DFT results

## NbNO (I41md), -1% uniaxial strain along [110]
PET-OMat-S (machine-learned potential) results
volume: 14 Å³ per atom
lab value: unstrained NbNO (P21/c): volume = 10.65 Å³/atom (diffraction)